Calculated properties

r2SCAN+rVV10 gives a (100) slab of AuCaTe3Y (P21/m, No. 11) (outermost layer Te, subsurface Au, from the bulk band edges) a VBM depth below vacuum of 5.51 eV.

In the lab, SnO2 (rutile, P42/mnm) shows an ionisation energy of 8.5 eV. HSE06 predicts that a (010) slab of tin dioxide (SnO2) (Pbcn, No. 60) (outermost layer 2 O, subsurface 2 Sn, from the bulk band edges) has a VBM depth below vacuum of 8.52 eV.

r2SCAN+rVV10 predicts that a (111) slab of F10HPPb2 (P-1, No. 2) (outermost layer 3 F, subsurface PbF, from the bulk band edges) has a VBM depth below vacuum of 8.48 eV.

r2SCAN+U gives a (11-20) slab of O6VY3 (R-3, No. 148) (outermost layer O, subsurface Y and O, from the bulk band edges) a VBM depth below vacuum of 3.47 eV.

HSE06 gives a (10-10) slab of AgScSe2 (P-3m1, No. 164) (outermost layer Se, subsurface AgSc, from the bulk band edges) a VBM depth below vacuum of 5.87 eV.

r2SCAN+rVV10 predicts that a (101) slab of C11H18CdO10 (P-1, No. 2) (outermost layer H (out of H3O), subsurface H2O (out of H3O) and O, from the bulk band edges) has a VBM depth below vacuum of 5.53 eV.

r2SCAN predicts that the (110) surface of Rb2In3 (I4/mmm) (ending in In over RbIn, from the bulk band edges) has a VBM depth below vacuum of 3.24 eV.

HSE06 gives a (11-1) slab of BK3P2 (C2/c, No. 15) (outermost layer K, subsurface P, from the bulk band edges) a VBM depth below vacuum of 3.34 eV.

HSE06 gives the (101) surface of Sr2ZnGe2O7 (P-421m) (ending in O (out of GeO) over Sr, O, O, Ge (out of GeO) and O, from the bulk band edges) a VBM depth below vacuum of 7.16 eV.

r2SCAN gives a (10-10) slab of CaF6Zn2 (P-31m, No. 162) (outermost layer 2 F, subsurface Zn, from the bulk band edges) a VBM depth below vacuum of 8.04 eV.

r2SCAN+rVV10 predicts that a (110) slab of AgInMg2Se4 (Cm, No. 8) (outermost layer Ag, subsurface Se, from the bulk band edges) has a VBM depth below vacuum of 5.29 eV.

r2SCAN gives the (001) surface of LiSiB6 (Cmce) (ending in LiB2 over B, from the bulk band edges) a VBM depth below vacuum of 5.42 eV.

HSE06 predicts that the (010) surface of ZnSeO4·H2O (C2/c) (ending in half a plane of Zn over 2 O, from the bulk band edges) has a VBM depth below vacuum of 9.51 eV.

In the lab, Nb2O5 (phase not stated) shows an ionisation energy of 7.79 eV. r2SCAN gives a (001) slab of N-niobium pentoxide (outermost layer 3 O, subsurface O, 3 O and 4 Nb, from the bulk band edges) a VBM depth below vacuum of 6.49 eV.

HSE06 predicts that a (10-10) slab of F6NiSrZn (P-31c, No. 163) (outermost layer 4 F, subsurface ZnNi, from the bulk band edges) has a VBM depth below vacuum of 8.25 eV.

HSE06 predicts that a (0001) slab of Mg3O11Ta6 (P-3m1, No. 164) (outermost layer Mg, subsurface Mg and 3 O, from the bulk band edges) has a VBM depth below vacuum of 3.99 eV.

HSE06 gives a (02-21) slab of Ag3CuO2 (R-3m, No. 166) (outermost layer O, subsurface Ag3Cu, from the bulk band edges) a VBM depth below vacuum of 5.87 eV.

HSE06 gives a (100) slab of Ba4Se3Si2Te5 (P1, No. 1) (outermost layer Te (out of TeSe), subsurface Ba2SiTe2, from the bulk band edges) a VBM depth below vacuum of 5.72 eV.

HSE06 gives a (100) slab of CaFe2LaO6 (Pmn21, No. 31) (outermost layer 2 O, subsurface 2 Fe, from the bulk band edges) a VBM depth below vacuum of 6.08 eV.

HSE06 predicts that a (010) slab of BiO3Sb (Pnnm, No. 58) (outermost layer Bi, subsurface O, from the bulk band edges) has a VBM depth below vacuum of 5.36 eV.

HSE06 gives a (110) slab of Hg2MgTe3 (Cmc21, No. 36) (outermost layer MgHgTe2, subsurface MgHgTe2, from the bulk band edges) a VBM depth below vacuum of 5.59 eV.

HSE06 gives the (101) surface of Si2BAs (I-42d) (ending in Si over As, from the bulk band edges) a VBM depth below vacuum of 4.93 eV.

r2SCAN gives a (11-1) slab of baddeleyite-type niobium oxynitride (outermost layer O, subsurface N, from the bulk band edges) a VBM depth below vacuum of 6.69 eV.

r2SCAN+rVV10 gives a (114) slab of CdSe4Zn3 (P-4m2, No. 115) (outermost layer CdSe4Zn3, subsurface CdSe4Zn3, from the bulk band edges) a VBM depth below vacuum of 5.92 eV.